compound  symmetry  case  functional  remark  intrinsic resistivity at 300 K [uOhm cm]  measured
HfTi$_{2}$  P$\bar{6}$m2  -  PBEsol  -  54  -
ordered Ba$_{0.5}$Sr$_{0.5}$PdAl$_{2}$  Amm2  -  PBEsol  -  29  -
TiNi  Pnma  -  r2SCAN  doubtful  66  TiNi (phase not stated): resistivity = 100 μΩ cm
HfVB2  Amm2  -  PBEsol  -  15  -
Ti$_{4}$MoIr$_{3}$  I4/mmm  -  r2SCAN  -  32  -
TiRuCu$_{2}$  P4/mmm  -  r2SCAN  -  14  -
Y$_{2}$SbTe  P4/mmm  at the lattice parameters of In$_{2}$SbTe  PBEsol  -  22  -
MgZrAuAg  F$\bar{4}$3m  -  r2SCAN  -  26  -
VW$_{3}$CN$_{3}$  Amm2  -  r2SCAN  -  21  -
Sc$_{2}$RuNi  P4/mmm  -  r2SCAN  -  7  -
ordered Ba$_{0.5}$Ca$_{0.5}$  R$\bar{3}$m  -  r2SCAN  -  66  -
ScZr$_{2}$N$_{3}$  P$\bar{3}$m1  -  PBEsol  -  14  -
Ba2AlAu  P3m1  on the lattice of Ba2MgAu  r2SCAN  -  172  -
Al$_{5}$Ga  Cmmm  -  PBEsol  -  4  -
Ti$_{3}$W$_{5}$  Cmmm  -  PBEsol  -  18  -
ScNiCuZn  F$\bar{4}$3m  -  PBEsol  -  22  -
LaHfP$_{2}$  R$\bar{3}$m  at the lattice parameters of SrHfP$_{2}$  r2SCAN  -  21  -
VTiWSi6  P2  -  PBEsol  -  38  -
TiPd$_{2}$Zn  I4/mmm  -  r2SCAN  doubtful  35  -
BaRhGe$_{3}$  I4mm  -  PBEsol  -  24  -
fluorite-type NiSi$_{2}$  -  -1.5% biaxial strain parallel to (110)  r2SCAN  -  11  unstrained NiSi2 (Fm-3m): resistivity = 50 μΩ cm (295 K)
Sc4AuAg3  P4/mmm  -  PBEsol  -  30  -
Ir$_{5}$Pt  P4/mmm  -  PBEsol  -  7  -
Y$_{3}$PdAg$_{2}$  P4/mmm  -  r2SCAN  -  20  -